First-principles data

Q: What does DFT-r2SCAN give for CsSrI3 (Cmcm)?
A: The electronic permittivity by r2SCAN is 3.23.

Task: estimate the DFT-r2SCAN result for Al2NbTi3 (P-3m1).
Answer: magnetic moment 0.03 μB/atom

Q: What does DFT-HSE06 give for Sr2P2S6 (P21/c)?
A: The calculated least direct gap is 4.27 eV.

Q: What does DFT-PBE give for IrCoYB2 (F222)?
A: The magnetic moment is 0.00 μB/atom.

Q: What does DFT-PBE give for ReTaSi (Ima2)?
A: The formation energy is -0.49 eV/atom.

Measurements on Nd2Ge2O7 (phase not stated) find a density of 6.16 g/cm³.
Q: What does DFT-r2SCAN give for neodymium digermanate (C2/m)?
A: The density is 5.38 g/cm³ and the energy above competing phases is 37 meV/atom.

As measured, CoP (Pnma) has a formation enthalpy of -35 kcal/mol (298 K).
Q: What does DFT-PBE give for MnP-type cobalt monophosphide?
A: The formation energy is -0.60 eV/atom.

Q: What does DFT-r2SCAN give for LuEuSb (I4/mmm)?
A: The bulk modulus is 48 GPa.

Q: What does DFT-r2SCAN give for CdClF (Imma)?
A: The magnetic moment is 0.00 μB/atom.

Q: What does DFT-r2SCAN give for YCsF4 (Fmmm)?
A: The calculated band gap is 7.30 eV.

Task: estimate the DFT-HSE06 result for TlBiCd2O6 (R3).
Answer: calculated least direct gap 1.05 eV

Q: What does r2SCAN+U give for MnCoCuO4 (Imma)?
A: The density is 5.88 g/cm³, the energy above competing phases is 39 meV/atom and the states at Fermi level is 0.04 per eV per atom.

Q: What does r2SCAN+U give for Mn2LaCa2O7 (I4mm)?
A: The density is 5.11 g/cm³, the energy above competing phases is 47 meV/atom and the states at Fermi level is 0.08 per eV per atom.

In the lab, MnS (Fm-3m) shows a volume of 17.82 Å³/atom (diffraction).
Q: What does DFT-PBE give for alpha-manganous sulfide?
A: The volume is 16.9 Å³/atom.

Task: estimate the DFT-r2SCAN result for Ti5PdSb2 (P-4m2).
Answer: density 7.08 g/cm³, energy above competing phases 50 meV/atom, cohesive energy 4.57 eV/atom and states at Fermi level 0.53 per eV per atom

Task: estimate the DFT-r2SCAN result for ZnFe3Mn4C2 (R-3m).
Answer: formation energy 0.05 eV/atom

Q: What does r2SCAN+rVV10 give for FeCrO3 (R-3)?
A: The formation energy is -2.10 eV/atom.

Task: estimate the DFT-r2SCAN result for WVNaO6 (P-1).
Answer: density 5.22 g/cm³, energy above competing phases 39 meV/atom and cohesive energy 5.80 eV/atom

Q: What does DFT-PBE give for Rh2ErGe2 (I4/mmm)?
A: The volume is 17.6 Å³/atom.

Task: estimate the DFT-r2SCAN result for Co6Fe3Pr2Si9 (I4/mmm).
Answer: bulk modulus 175 GPa

Q: What does DFT-r2SCAN give for Gd2Pt12B5 (P1)?
A: The formation energy is -0.62 eV/atom.

Task: estimate the DFT-HSE06 result for MnMgBiRbO6 (P312).
Answer: calculated least direct gap 3.79 eV

Q: What does DFT-r2SCAN give for CoNiAc2O6 (P4/mmm)?
A: The largest atomic moment is 1.44 μB, the magnetisation is 0.30 T, the size of the spin polarisation at Fermi level is 50 % and the lead of parallel spins over the best other order is 17 meV per magnetic atom.

Q: What does DD-r2SCANH with spin-orbit coupling give for CaSr2Br6 (R-3)?
A: The excess of the least direct gap over the band gap by DD-r2SCANH is 0.00 eV.